Computed values

At the GGA-PBEsol level, Sn3Ge (space group C2/m) shows a calculated bandgap energy of 0.00 eV. According to rev-vdW-DF2, orthorhombic WAg2 (space group No. 71) has a calculated bandgap energy of 0.00 eV. According to evGW@r2SCAN, CsHgBiF6 (space group P3) has a calculated bandgap energy of 5.85 eV. According to HSE, trigonal Cd5HgSe3Te3 (space group No. 156) has a calculated bandgap energy of 0.69 eV. Experiment gives unstrained NaNbO3 (Pbcm) a band gap of 3.28 eV (approximate). At the PBE0 level, ilmenite-type sodium niobate (space group No. 148) (-1% isotropic strain within the (0001) plane) shows a calculated bandgap energy of 6.49 eV. At the HSE level, hexagonal ordered SrHgP0.5As0.5 (space group No. 187) shows a calculated bandgap energy of 0.00 eV. According to r²SCAN, rhombohedral BaAg2Al (space group No. 166) has a calculated bandgap energy of 0.00 eV. At the BEEF-vdW level, hexagonal ScNb3 (space group No. 194) shows a calculated bandgap energy of 0.00 eV. According to PBEsol+SOC, PdAuIn2 (space group P4/mmm) (at 10 GPa) has a calculated bandgap energy of 0.00 eV. At the r2SCAN+SOC level, rhombohedral ordered Mg0.25Cd0.75S0.5Se0.5 (space group No. 160) (constrained to the MgPb3S2Se2 lattice) shows a calculated bandgap energy of 0.85 eV. At the LDA level, orthorhombic TiMo2NbC4 (space group No. 25) shows a calculated bandgap energy of 0.00 eV. According to WC, orthorhombic TaVMn (space group No. 74) has a calculated bandgap energy of 0.00 eV. At the r2SCAN+D4 level, monoclinic Au2N2C2SO (space group No. 6) (+3% isotropic strain within the (001) plane) shows a calculated bandgap energy of 2.22 eV. At the r²SCAN level, trigonal Ba3OS2 (space group No. 164) shows a calculated bandgap energy of 2.47 eV. According to v2-sregTM, tetragonal RuIn3 (space group No. 136) has a calculated bandgap energy of 0.21 eV. At the HISS+SOC level, rhombohedral Hf2PS2 (space group No. 166) shows a calculated bandgap energy of 0.00 eV. According to HSE06+D3(BJ), NbSe2H (space group R3m) (on the lattice of NbS2H) has a calculated bandgap energy of 1.10 eV. According to HSE, CsRbAu2I2F4 (space group Cm) has a calculated bandgap energy of 1.74 eV. According to r²SCAN, tetragonal LaScS2 (space group No. 123) (constrained to the LaYS2 lattice) has a calculated bandgap energy of 0.00 eV. At the HSE12s level, tetragonal ordered Mg0.25Zn0.75ZrRh (space group No. 107) (-2.4% [001] uniaxial strain) shows a calculated bandgap energy of 0.00 eV. At the GGA-PBEsol level, rhombohedral GaAl5N5P (space group No. 146) shows a calculated bandgap energy of 2.12 eV. When MgF2 (P42/mnm) is measured, the band gap is 12.2 eV. At the r2SCANh level, rutile magnesium fluoride (space group No. 136) (starting from orthorhombic Pnnm) shows a calculated bandgap energy of 9.19 eV. At the optB88-vdW level, monoclinic In2SiGeO7 (space group No. 4) shows a calculated bandgap energy of 2.49 eV. As measured, Cu2GeS3 (Cc) has a band gap of 1.65 eV (powder, 295 K, quantum-efficiency edge). At the EV93 level, orthorhombic copper germanium sulfide (space group No. 36) shows a calculated bandgap energy of 0.69 eV. At the DD-r2SCANH level, orthorhombic SrCaMgAsSb (space group No. 36) shows a calculated bandgap energy of 1.93 eV. At the HSEsol level, LaHf3 (space group P-6m2) shows a calculated bandgap energy of 0.00 eV. According to LDA, monoclinic InHgBi2P2 (space group No. 6) (constrained to the InHgBi2As2 lattice) has a calculated bandgap energy of 0.00 eV. In experiments on ZnSe (F-43m), the band gap is 2.58 eV (298 K, direct). According to SOGGA, zinc-blende ZnSe (space group F-43m) has a calculated bandgap energy of 1.29 eV. At the TASK level, monoclinic ordered CsAcSe0.5S1.5 (space group No. 6) shows a calculated bandgap energy of 4.14 eV. At the DD-RSH-CAM level, tetragonal BVO4 (space group No. 141) shows a calculated bandgap energy of 2.82 eV. As measured, HfTiO4 (orthorhombic, Pbcn) has an optical gap of 3.42 eV (film, as deposited, indirect allowed transition, XPS Hf:Ti 0.48:0.52, optical absorption). At the SCAN level, HfTiO4 (space group I41md) (+2.4% uniaxial strain along [001]) shows a calculated bandgap energy of 2.78 eV. Experiment gives unstrained Se (P3121) a band gap of 1.8 eV (298 K). At the MS-B86bl level, gray selenium (-0.75% [1-100] uniaxial strain) shows a calculated bandgap energy of 1.54 eV.